First-principles data

Q: What does DFT (r2SCAN) give for Sr$_{2}$Ca$_{2}$Cd$_{2}$P$_{2}$BiSb in #8?
A: The average volume per atom is 28.9 Å³ per atom.

Q: What does rVV10 give for PbZnS2 in Pmn21?
A: The average volume per atom is 26.1 Å³ per atom.

Task: estimate the PBEsol+D3(BJ) result for Mg$_{3}$CdS$_{4}$ in #166.
Answer: average volume per atom 17.6 Å³ per atom

Q: What does DFT-PBEsol give for Fr2NbOF5 in I4mm (-1.5% uniaxial strain along [100])?
A: The average volume per atom is 22.5 Å³ per atom.

Task: estimate the r2SCAN+SOC result for Ta$_{3}$Ir$_{5}$ in #38 (at 6 GPa).
Answer: average volume per atom 15.1 Å³ per atom

Task: estimate the DFT-PBEsol result for WInO$_{4}$ in #14.
Answer: average volume per atom 12.1 Å³ per atom

Task: estimate the optB86b-vdW result for Pd$_{2}$Si (dipalladium silicide) in #189.
Answer: average volume per atom 14.2 Å³ per atom
In the lab, Pd2Si (P-62m) shows a volume of 13.94 Å³/atom (diffraction).

Q: What does DFT-PBEsol give for C49 hafnium digermanide?
A: The average volume per atom is 17.4 Å³ per atom.
Measurements on HfGe2 (Cmcm) find a volume of 18.03 Å³/atom (diffraction).

Q: What does DFT (r2SCAN) give for Cd$_{4}$MgTe$_{5}$ in #166?
A: The average volume per atom is 27.8 Å³ per atom.

Task: estimate the DFT (LDA) result for Ir$_{6}$SiGe in #121 (uniaxial [001] strain of +2.25%).
Answer: average volume per atom 13.9 Å³ per atom

Task: estimate the DFT (r2SCAN) result for CoNiGe$_{4}$ in #166 (at 5 GPa).
Answer: average volume per atom 14.4 Å³ per atom

Task: estimate the DFT-PBEsol result for Cs$_{2}$NaP in #194.
Answer: average volume per atom 37.6 Å³ per atom

Task: estimate the DFT (r2SCAN) result for 8H-zinc monosulfide in #186 (at 6 GPa).
Answer: average volume per atom 18.3 Å³ per atom
In experiments on ZnS (8-layer polytype, P63mc) at ambient pressure, the volume is 19.71 Å³/atom (diffraction).

Q: What does DFT-PBEsol give for NaLiClBr in #25?
A: The average volume per atom is 26.7 Å³ per atom.

Task: estimate the Stillinger-Weber (force field) result for CdS (cadmium monosulfide) in #136 (uniaxial [110] strain of -1.2%).
Answer: average volume per atom 27.1 Å³ per atom
When unstrained CdS (F-43m) is measured, the volume is 24.81 Å³/atom (diffraction).

Q: What does DFT-PBEsol give for Cu$_{3}$Mn in #166 (remark: not the ground state)?
A: The average volume per atom is 11.8 Å³ per atom.